Calculated properties

| crystal | symmetry | system | method | remark | result | experiment |
|---|---|---|---|---|---|---|
| SbP (antimony phosphide) | - | sheet, +4.5% biaxial strain in its plane | GGA-PBE | - | energy relative to the unstrained cell 26.82 meV/atom; mean in-plane stress, positive in tension 1.751 N/m | - |
| CrNbO4 (chromium niobate) | I-4m2, tetragonal | +1% biaxial strain in the (110) plane | GGA-PBEsol | doubtful: differences from other cells or methods may come from unequal k-meshes, smearings or other settings | largest spin moment on one atom 2.326 μB | - |
| Ga2SeS | P-6m2, hexagonal | -2.4% uniaxial strain along [1-100] | PBE+D3(BJ) | doubtful | electron effective mass 0.55 m_e | - |
| FeBr2 (iron(II) bromide) | - | sheet, +2% biaxial strain in its plane | MACE-MPA-0 (machine-learned potential) | - | lowest optical phonon at the zone centre (negative if imaginary) 76.54 cm⁻¹ | - |
| CsMgBi | P4/nmm, tetragonal | - | GGA-PBEsol | - | hole mass (harmonic mean over directions) 0.392 m_e; shear modulus (Hill average) 11.06 GPa; Young's modulus (Hill average) 27.34 GPa; elastic constant C11 42.21 GPa; elastic constant C12 5.85 GPa | - |
| CuInTe2 (copper indium telluride) | C2/m, monoclinic | +0.5% biaxial strain in the (100) plane | PBE+D4 | - | volume 24.6 Å³/atom | unstrained CuInTe2 (I-42d): volume 29.33 Å³/atom (diffraction) |
| Fe4PbSi3 | R3, rhombohedral | - | MACE-MPA-0 (machine-learned potential) | - | bulk modulus 141 GPa | - |
| LaLuAl2O6 | Fm-3m, cubic | - | GGA-PBEsol | - | lowest optical phonon at the zone centre (negative if imaginary) -266.1 cm⁻¹ | - |
| Sn3SiO8 | Immm, orthorhombic | - | r²SCAN | - | lattice constant a 6.151 Å; lattice constant b 6.546 Å; lattice constant c 6.565 Å; density 6.435 g/cm³; mean distance to the nearest neighbour 1.901 Å | - |
| MnSe (manganese selenide) | R-3m, rhombohedral | - | GGA-PBE | - | lattice constant a 3.820 Å; lattice constant c 9.308 Å; density 5.670 g/cm³; mean distance to the nearest neighbour 2.697 Å; shortest distance from Mn to its first shell of neighbours 2.697 Å; longest distance from Mn to its first shell of neighbours 2.697 Å | MnSe (Fm-3m): density 5.45 g/cm³ |
| W3MoSe8 | Pmm2, orthorhombic | +3.6% uniaxial strain along [010] | GFN1-xTB (tight binding) | doubtful | hole mass (harmonic mean over directions) 1.072 m_e | - |
| GeSiO4 | P21, monoclinic | +1.6% uniaxial strain along [001], other dimensions held | PBE0@PBE | - | calculated band gap 6.88 eV | - |
| In2SeS | P-6m2, hexagonal | +3% biaxial strain in the (0001) plane | PBE+D3(BJ) | - | lowest optical phonon at the zone centre (negative if imaginary) 21.18 cm⁻¹ | - |
| L12 Ag3Au | Pm-3m, cubic | - | rSCAN | doubtful | mean Fermi velocity 11.45 10⁵ m/s | - |
| AlIn | R-3m, rhombohedral | - | r²SCAN | doubtful | energy relative to the P4/mmm structure 15.80 meV/atom | - |
| In3GaTeSe3 | P3m1, trigonal | - | PBE+D3(BJ) | - | volume 29.3 Å³/atom | - |